ordered GaSe0.25S0.75 (space group P3m1), Se_{S}[0] center (site 1 of 3), 32 atoms per supercell / PBE+D3(BJ) / mean outward shift of the defect site's first shell of neighbours 0.031 Å / largest shift of a host atom 0.032 Å
AlB2N3 (space group Cmc2_1), N_{i}[0] center, 48-atom supercell, referenced to the pure elements / PBE+D3(BJ) (remark: doubtful: it includes the strain energy of another functional's geometry) / formation energy 3.87 eV
HfNBr (space group Pmmn), sheet, 2 monolayers / GLLB-SC / calculated smallest direct gap 3.771 eV
HfTiH4 (space group R-3m), Zr substituting for Hf, 25% Zr / DFT-PBE / lattice constant a 3.304 Å / lattice constant c 15.43 Å / mean distance from the doped site to its 8 nearest neighbours 2.043 Å / change in volume per atom 0.755 %
TaWS4 (space group P-6m2), Cr_{Ta} center, +1% biaxial strain in the (0001) plane, 1/4 doping / PET-OMat-S (machine-learned potential) (remark: doubtful: it includes the strain energy of another functional's geometry) / substitution energy 1.12 eV
B2 LiF / SevenNet-0 (machine-learned potential) / volume 8.4 Å³/atom; vs observed: LiF (Fm-3m): volume = 8.17 Å³/atom (diffraction)
Li2TaNbO6 (space group C2) / DFT-PBEsol / mean electron effective mass 1.67 m_e
Sc3GaC (space group Pm-3m), Sc_{Ga}[0] center, 35 atoms per supercell / DFT (LDA) / density of states within about 0.4 eV of the Fermi level 0.605 states/eV per atom
KRb2Au3Sb2 (space group R-3m), Sr_{K} center, substituted fraction x = 1/4 / PET-MAD-S 1.6 (machine-learned potential) / substitution energy -0.07 eV
CsKAgSbCl6 (space group F-43m) / DFT-PBE / mean electronic relative permittivity 4.621 / long-wavelength refractive index (mean over directions) 2.150 / birefringence (extraordinary less ordinary index) 0.000
SnSi2Ge3 (space group Pmn2_1), (100) surface, H-passivated thin film, t = 8.1 Å / DFT-HSE06 / electron affinity 3.10 eV
HfTiZr2O8 (space group I-42m), neutral Hf interstitial, 24-atom cell, from the pure elements / PET-OMAD-S (machine-learned potential) / formation energy 2.82 eV
Pt3Cd (space group Pm-3m), As_{Cd} center, substituted fraction x = 1/8 / DFT-r2SCAN / lattice constant a 4.004 Å / mean distance from the doped site to its 12 nearest neighbours 2.807 Å / change in volume per atom -0.465 %
Nb4CN2 (space group I-4m2) / DFT-PBEsol / volume 11.9 Å³/atom
ordered WGe0.5Si1.5 (space group Cmmm), (010) surface, 11.9 Å thick / DFT (LDA) / work function 4.53 eV
SnSi5C3Ge3 (space group P3m1), As substituting for Ge (site 3 of 3), 1 in 9 / DFT-PBE / lattice constant a 3.598 Å / lattice constant c 17.98 Å / mean distance from the doped site to its 4 nearest neighbours 2.369 Å / change in volume per atom -0.405 %
AgO (space group P4_2/mmc) / DFT-PBEsol / lattice constant a 3.227 Å / lattice constant c 5.477 Å
Zr4N4Cl3Br, Br_{Cl}[0] center (site 2 of 2) in a sheet, 36 atoms per supercell / HSE03 / calculated widest gap near the Fermi level 2.706 eV / calculated gap between filled and empty levels 2.706 eV
thortveitite-type Mn2P2O7 / DFT-r2SCAN (remark: not the ground state) / largest spin moment on one atom 4.197 μB
GdScO3 (space group P-3m1) / DFT-PBE / formation energy -3.35 eV/atom
K2SeS2 (space group Cmc2_1) / PBE+D4 (remark: doubtful: it includes the strain energy of another functional's geometry) / formation energy -0.85 eV/atom
ordered Cd0.5Zn0.5Te (space group P3m1) / DFT-PBE / volume 32.8 Å³/atom
CuGaGe2O6 (space group R3), Al_{Ge} center (site 1 of 2), substituted fraction x = 1/8 / DFT (LDA) / lattice constant a 4.946 Å / lattice constant c 13.10 Å / mean distance from the doped site to its 6 nearest neighbours 1.921 Å / change in volume per atom -1.210 %
Ge2Sb2Te5 (space group P-1) / PET-OMat-S (machine-learned potential) / formation energy -0.08 eV/atom; vs observed: Ge2Sb2Te5 (layered tetradymite-like, P-3m1): formation enthalpy = -0.1107 eV/atom (298 K, silver-saturated, extrapolated from 455-505 K, EMF of galvanic cells)